Computed values

Q: What does r2SCAN+D3(BJ) give for arsenic(III) sulfide (space group P1̄) ((001) plane strained biaxially by +1%) (remark: doubtful)?
A: The electron band mass is 0.82 m0.

Q: What does DFT-LDA give for Cd2SnGeAs4 (space group I-42m) (remark: doubtful: it includes the strain energy of another functional's geometry)?
A: The formation energy is -0.02 eV/atom.

Task: estimate the MACE-MPA-0 (machine-learned potential) result for Ag₂CuSbTe₄ (space group I4̄2m).
Answer: softest optical mode frequency at q = 0 (negative if unstable) 36.02 cm-1

Task: estimate the MS0 result for ZrTaCoSi₂ (space group I4̄m2).
Answer: DOS near EF (about ±0.2 eV) 0.470 states/eV per atom, near-EF spin polarization 1.01 % and maximum site-projected spin moment 1.462 Bohr magnetons

Task: estimate the HSE result for Mg₄Nb₂O₉ (space group P6₃/m).
Answer: volume per atom 11.0 Å^3/atom
In the lab, Mg4Nb2O9 (P-3c1) shows a volume of 10.79 Å³/atom (diffraction).

Task: estimate the MGGAC result for silicon carbide (space group P3m1) ((112̄0) plane strained biaxially by +2%).
Answer: directionally averaged hole effective mass (harmonic mean) 0.596 m0
As measured, unstrained SiC (phase not stated) has a hole mass of 1 m_e.

Q: What does DFT-LDA give for VMnCoPt (space group Pmmm)?
A: The calculated band-gap energy is 0.00 eV.

Task: estimate the TM result for PdAuAl₂ (space group P3̄m1).
Answer: DOS near EF (about ±0.4 eV) 0.418 states/eV per atom

Q: What does DFT-LDA give for Sn₂ZrSe₅Te (space group P3m1)?
A: The calculated band-gap energy is 0.00 eV.

Task: estimate the r²SCAN result for anticotunnite magnesium germanide ((001) plane strained biaxially by -1.6%).
Answer: volume per atom 19.3 Å^3/atom

Task: estimate the MS0 result for Sb₄MnSe₈ (space group R3̄m) ((0001) plane strained biaxially by +2.4%).
Answer: DOS near EF (about ±0.4 eV) 0.394 states/eV per atom, near-EF spin polarization 12.66 % and maximum site-projected spin moment 4.126 Bohr magnetons

Task: estimate the DFT-LDA result for ordered Hf₀.₆₂₅Zr₀.₃₇₅N (space group P2/m) ((001) plane strained biaxially by -2.25%).
Answer: DOS near EF (about ±0.4 eV) 0.283 states/eV per atom

Task: estimate the SevenNet-l3i5 (machine-learned potential) result for MoPtGa (space group Cmmm).
Answer: softest optical mode frequency at q = 0 (negative if unstable) -61.66 cm-1

Q: What does GGA-PBEsol give for ordered Ni₃Sn₀.₂₅Si₀.₇₅ (space group P4/mmm)?
A: The elastic stiffness c33 is 326.1 GPa, the elastic stiffness c44 is 131.7 GPa, the Poisson's ratio (Voigt–Reuss–Hill average) is 0.296, the polycrystalline longitudinal sound velocity is 6.512 km/s, the polycrystalline shear wave velocity is 3.505 km/s and the θD from elastic constants is 525.6 K.

Task: estimate the r²SCAN result for ST12 carbon.
Answer: crystallographic density Dx 3.547 g/cm^3, mean NN distance 1.571 Å, unit-cell parameter a 3.799 Å, lattice constant c 4.676 Å and avg. NN distance at the C site (4 neighbors) 1.584 Å
In experiments on C (graphite, P63/mmc), the density is 2.22 g/cm³ (true density).

Q: What does GGA-PBEsol give for LiCd2GaSe3S (space group Cm) (Cm order with 67% unlike pairs)?
A: The volume per atom is 24.8 Å^3/atom.

Task: estimate the PET-OMat-S (machine-learned potential) result for Cr₂Hf₂C₃ (space group R3m).
Answer: elastic stiffness c44 58.46 GPa, Poisson's ratio (Voigt–Reuss–Hill average) 0.330, polycrystalline longitudinal sound velocity 5.425 km/s, polycrystalline shear wave velocity 2.731 km/s and θD from elastic constants 403.0 K

Q: What does MACE-MPA-0 (machine-learned potential) give for Ti₆CrSb₂ (space group Amm2) (ε_[001] = +1%, uniaxial) (remark: doubtful: it relaxed to a cell whose proportions differ from the given one's by over 8%)?
A: The volume per atom is 17.6 Å^3/atom.

Task: estimate the PET-OMAD-S (machine-learned potential) result for NaBaHgBi (space group F4̄3m).
Answer: formation energy -0.61 eV/atom

Q: What does optB88-vdW give for GeClF3 (space group Cmc21) (at 3 GPa) (remark: doubtful)?
A: The directionally averaged hole effective mass (harmonic mean) is 2.960 m0.

Task: estimate the DFT-LDA result for 3R-niobium disulfide (space group R3m) (at p = 4 GPa).
Answer: 589 nm reflectivity 29.37 %, 589 nm refractive index 3.340, k (589 nm) 0.286, 193 nm refractive index 1.854 and k (193 nm) 2.372

Task: estimate the HSE result for Fe₃Co₄Sn₂ (space group P3̄m1).
Answer: magnetic moment 1.80 μ_B/atom

Q: What does MACE-MPA-0 (machine-learned potential) give for Zr₄TiC₂Se (space group P6̄m2)?
A: The softest optical mode frequency at q = 0 (negative if unstable) is 57.23 cm-1.

Q: What does HSE give for Cd₆Zn (space group R3̄) (remark: doubtful)?
A: The DOS near EF (about ±0.2 eV) is 0.290 states/eV per atom.